DFT results

When Zn2Mg2SeTe3 (space group Fmm2) (-0.5% uniaxial deformation along [100]) is calculated with r2SCAN, the maximum first-shell bond length around zinc is 2.675 Å and the mean ε_trans is 0.139 %.
We ran SevenNet-0 (machine-learned potential) on W3PtSi5 (space group Imm2) (remark: without LO-TO splitting) and found that its ω_max(Γ) is 325 cm⁻¹.
When CoAgCu2 (space group P2) is calculated with PBEsol, the enthalpy of formation is 0.26 eV atom⁻¹.
We ran PBEsol on Al4Sb3P (space group P-43m) and found that its electron band mass is 0.20 m0.
When ReMo3S8 (space group Pmm2) (-0.5% uniaxial deformation along [100]) is calculated with PBE+D3(BJ), the mean atomic volume is 17.1 Å³ per atom.
When orthorhombic FeS2 (ε_biax = -1.5% in the (001) plane) is calculated with PBE (remark: without LO-TO splitting), the ω_max(Γ) is 474 cm⁻¹. When unstrained FeS2 (Pnnm) is measured, the highest zone-centre phonon is 455 cm⁻¹ (Raman scattering).
When AlTa2Ge (space group Immm) is calculated with PBE, the enthalpy of formation is -0.13 eV atom⁻¹.
When rock-salt InP is calculated with optB88-vdW, the mean atomic volume is 21.7 Å³ per atom. When InP (F-43m) is measured, the volume is 25.27 Å³/atom (diffraction).
When SrSb2V2O9 (space group Aea2) is calculated with PBE+U, the mean atomic volume is 14.9 Å³ per atom.
When Bi2O2Se (space group I4/mmm) (-4.5% uniaxial deformation along [001]) is calculated with PBEsol, the length of lattice vector a is 3.914 Å, the c is 11.60 Å, the D_calc is 9.885 g/cm^3, the mean nearest-neighbour distance is 2.494 Å, the minimum first-shell distance around O is 2.308 Å and the maximum first-shell bond length around oxygen is 2.308 Å. As measured, unstrained Bi2O2Se (tetragonal layered, I4/mmm) has a = 3.88, c = 12.16 Å.
When hexagonal NiSe is calculated with optB88-vdW, the mean atomic volume is 15.6 Å³ per atom. Measurements on it find a volume of 15.55 Å³/atom (diffraction).
When Ti5Ge3 (space group P6_3/mcm) (ε_biax = -3% in the (11-20) plane) is calculated with PBE (remark: doubtful: the average over energy may be far from the value at the Fermi level itself, and can even change the other way), the density of electronic states g(E) within roughly 0.4 eV on either side of the Fermi level is 0.674 states/eV per atom.
We ran PBEsol on Bi2InGaO6 (space group P-6m2) (at 6 GPa) and found that its direction-averaged hole mass mh (harmonic mean) is 1.287 m0.
When Al3P2As (space group P3m1) is calculated with PBE, the lowest zone-center optical phonon frequency (negative if imaginary) is 53.80 cm⁻¹ and the average high-frequency dielectric constant is 8.587.
When CdNiFe4O8 (space group R3m) is calculated with r2SCAN, the magnetization M is 0.86 Bohr magnetons per atom.
We ran PBEsol on TiZrPb2O6 (space group P4/mmm) and found that its calculated direct band gap is 1.613 eV.
We ran PBEsol on TiSiC2 (space group P3m1) (under biaxial strain of +3% in the (0001) plane, other dimensions fixed) and found that its electron band mass is 0.87 m0.
We ran PBEsol on beta-quartz GeO2 (space group P6_222) and found that its electron band mass is 0.39 m0.
We ran PBEsol on ZrSc2CaO6 (space group R32) and found that its enthalpy of formation is -3.35 eV atom⁻¹.
We ran LDA on NiGe (space group F-43m) and found that its density of electronic states g(E) within roughly 0.2 eV on either side of the Fermi level is 0.499 states/eV per atom, its avg. Fermi velocity vF is 8.173 10⁵ m/s and its relative total energy (Pnma phase taken as zero) is 687.9 meV per atom.
When Nb2TaN3 (space group P-6m2) is calculated with PBE, the bulk elastic modulus is 321 GPa.
When W2KO4 (space group Fd-3m) (at 3 GPa) is calculated with PBEsol, the density of electronic states g(E) within roughly 0.4 eV on either side of the Fermi level is 1.084 states/eV per atom.
We ran PBE on Ga3Fe (space group P4_2/mnm) and found that its mean atomic volume is 16.2 Å³ per atom. In the lab, Ga3Fe (P42/mnm) shows a volume of 16.12 Å³/atom (diffraction).
When NbSi2C3 (space group P3m1) is calculated with SCAN (remark: doubtful: the average over energy may be far from the value at the Fermi level itself, and can even change the other way), the density of electronic states g(E) within roughly 0.4 eV on either side of the Fermi level is 0.270 states/eV per atom.